First-principles data

PBEsol run on tetragonal YMn2Co2 in I4/mmm, under biaxial strain of +1% in the (110) plane, other dimensions fixed (remark: doubtful) finished: net magnetic moment μ = 0.00 μB/atom
LDA run on triclinic C12H12Br12 in P-1 (remark: doubtful: it includes the strain energy of another functional's geometry) finished: ΔEf = -0.14 eV/atom
PET-OMat-S+D3(BJ) (machine-learned potential) run on HfSSe in C2/m, at 6 GPa finished: cell volume per atom = 20.5 Å³ per atom
AM05 run on tetragonal yttrium orthoniobate in I41/a, P = 8 GPa finished: calculated direct band gap = 3.961 eV [experimental value: YNbO4 (monoclinic fergusonite, C2/c) at ambient pressure: band gap = 4.55 eV (powder, UV-vis diffuse reflectance)]
PBEsol run on triclinic CuV2O6 (copper(II) metavanadate) in P-1 (remark: doubtful) finished: direction-averaged hole mass mh (harmonic mean) = 3.835 m0
SOGGA run on monoclinic Ge2Sb2Se5 in Cm, uniaxial strain ε = +0.5% along [100] finished: calculated E_gap = 0.00 eV
TM run on orthorhombic C4H6Te2 in Fdd2 (remark: doubtful) finished: conduction-band effective mass = 1.71 m0
PBEsol run on Li2NbF6 in P312 finished: ΔEf = -2.94 eV/atom
PBEsol+DMFT run on monoclinic WMo2O8 in C2/m finished: largest long-lived d-shell local moment in the paramagnetic state = 0.104 μB, max. d-shell μ_inst = 1.591 μB, effective mass enhancement = 1.071
PBEsol run on tetragonal BaMnP in P4/nmm finished: length of lattice vector a = 3.772 angstrom, lattice parameter c = 10.17 angstrom, calculated density = 5.126 g/cm³, average nearest-neighbor distance = 2.567 angstrom
PBEsol run on orthorhombic Sn5STe4 in Imm2, P = 4 GPa finished: longest S bond length in the first coordination shell = 2.818 angstrom, ΔV/V = -7.718 %
SOGGA run on tetragonal BaAgTeF in P4/nmm finished: cell volume per atom = 23.4 Å³ per atom
SCAN+rVV10 run on trigonal InPbGaF6 in P312 finished: calculated E_gap = 3.41 eV
PBEsol run on cubic MnFeRhGe in F-43m finished: length of lattice vector a = 5.818 angstrom, calculated density = 9.659 g/cm³, average nearest-neighbor distance = 2.519 angstrom
MACE-MPA-0 (machine-learned potential) run on CsGeO6Cl in P312 finished: cell volume per atom = 16.0 Å³ per atom
HSE06 run on rhombohedral Be2Zn3S3Te2 in R3m finished: calculated density = 4.457 g/cm³, average nearest-neighbor distance = 2.308 angstrom, length of lattice vector a = 3.890 angstrom, lattice parameter c = 48.23 angstrom, avg. 1NN shell distance (Be site) = 2.284 angstrom
vdW-DF2 run on tetragonal Hf4ZrBN4 in I4/m finished: ΔEf = -1.68 eV/atom
r2SCAN run on RuBi2 in C2/m finished: cell volume per atom = 26.0 Å³ per atom
MACE-MPA-0 (machine-learned potential) run on Sr2SiCN4 in C2/m finished: cell volume per atom = 19.0 Å³ per atom
HSE12s run on tetragonal Ti2InSi in P4/mmm finished: calculated E_gap = 0.00 eV
PBEsol run on triclinic Fe4P5O13 in P-1 (remark: not the ground state; doubtful: the cells may be in different spin or electronic states, so their differences needn't come from the stated change) finished: largest local spin magnetic moment μ_spin = 3.704 μB
r2SCAN run on monoclinic Cu3AgZn2Si2Te8 in C2, under biaxial strain of +1% in the (010) plane, other dimensions fixed finished: average nearest-neighbor distance = 2.593 angstrom, minimum first-shell distance around Cu = 2.560 angstrom, longest Cu bond length in the first coordination shell = 2.595 angstrom
PBEsol run on cubic Ag2HfWO6 in Fm-3m finished: ΔEf = -1.89 eV/atom
LDA run on rhombohedral Rb2K2ZnP2 in R-3m, uniaxial strain ε = +3.6% along [1-100] finished: cell volume per atom = 33.8 Å³ per atom